Within PBEsol, LiGe2N3 in Cmc21 is found to have a cell parameter a of 9.546 Å, a lattice parameter b of 5.516 Å, a c lattice constant of 5.046 Å, a density ρ of 4.855 g/cm³, a nearest-neighbor distance averaged over all atoms of 1.865 Å and an average distance from Li to its 4 nearest neighbors of 2.104 Å. As measured, it has a = 9.557, b = 5.52, c = 5.049 Å (293 K, powder XRD, on the paper's own axes). Within LDA, InSc2N3 in No. 164 is found to have a cell parameter a of 3.186 Å and a c lattice constant of 15.51 Å. Within PBEsol, B substituting for C in CO2 in P3121 (1 in 9) is found to have a cell parameter a of 4.084 Å, a c lattice constant of 4.606 Å, an average distance from the impurity site to the 4 nearest atoms of 1.460 Å and a relative change in volume per atom of 2.322 %. Within PBE, Mo is found to have a cell parameter a of 3.163 Å, a density ρ of 10.07 g/cm³, a nearest-neighbor distance averaged over all atoms of 2.739 Å and a shortest interatomic distance of 2.739 Å. In the lab, Mo (Im-3m) shows a = 3.15 Å (bcc, 298 K) and a density of 10220 kg/m³ (>99% pure). A vanadium substitutional on W in 2H-WSe2 (under -0.5% of biaxial strain in the (0001) plane, 25% V) was studied in PBE+D3(BJ), where its cell parameter a equals 3.264 Å, its c lattice constant equals 12.68 Å, its average distance from the impurity site to the 6 nearest atoms equals 2.469 Å and its relative change in volume per atom equals -1.050 %. Na2SO4-V was studied in PBEsol, where its cell parameter a equals 5.871 Å, its lattice parameter b equals 9.789 Å, its c lattice constant equals 12.31 Å, its density ρ equals 2.666 g/cm³, its nearest-neighbor distance averaged over all atoms equals 1.730 Å and its shortest interatomic distance equals 1.490 Å. When it is measured, a = 5.86 Å (oF56, on the paper's own axes) and the density is 2.68 g/cm³ (anhydrous). Mo4NbY in No. 216 was studied in PBEsol, where its cell parameter a equals 7.537 Å. Within r²SCAN+D3(BJ), a S_{Te} center in ZrHfSe3Te in No. 156 (1 in 4) is found to have a cell parameter a of 3.795 Å, a c lattice constant of 12.65 Å, an average distance from the impurity site to the 3 nearest atoms of 2.535 Å and a relative change in volume per atom of -1.257 %. PtNi3Al4 in C2/m was studied in PBEsol, where its cell parameter a equals 5.847 Å, its lattice parameter b equals 11.61 Å and its c lattice constant equals 2.921 Å. wurtzite AlAs in No. 186 was studied in r²SCAN, where its cell parameter a equals 4.006 Å and its c lattice constant equals 6.583 Å. CuSn2CdO4 in No. 99 was studied in r²SCAN+D3(BJ), where its cell parameter a equals 3.850 Å, its c lattice constant equals 7.813 Å, its density ρ equals 6.846 g/cm³, its nearest-neighbor distance averaged over all atoms equals 2.101 Å and its average distance from Cd to its 4 nearest neighbors equals 2.226 Å. Within PBEsol, Al2InPAs2 in No. 8 is found to have a cell parameter a of 13.45 Å, a lattice parameter b of 4.052 Å, a c lattice constant of 5.739 Å, a density ρ of 4.100 g/cm³, a nearest-neighbor distance averaged over all atoms of 2.434 Å and a lattice angle β of the conventional cell of 115.1 °.